1. zinc blende boron monophosphide (No. 216), -1.2% uniaxial strain along [001]: TASK calculated band-gap energy 1.24 eV; vs experiment: unstrained BP (F-43m): band gap 2.0 eV (300 K)